{"formula": "orthorhombic SiAs2", "sg": "Pbam", "observed": "SiAs2 (Pa-3): volume = 18.21 Å³/atom (diffraction)", "xc": "r2SCAN+rVV10", "V/N [Å^3/atom]": 23.3}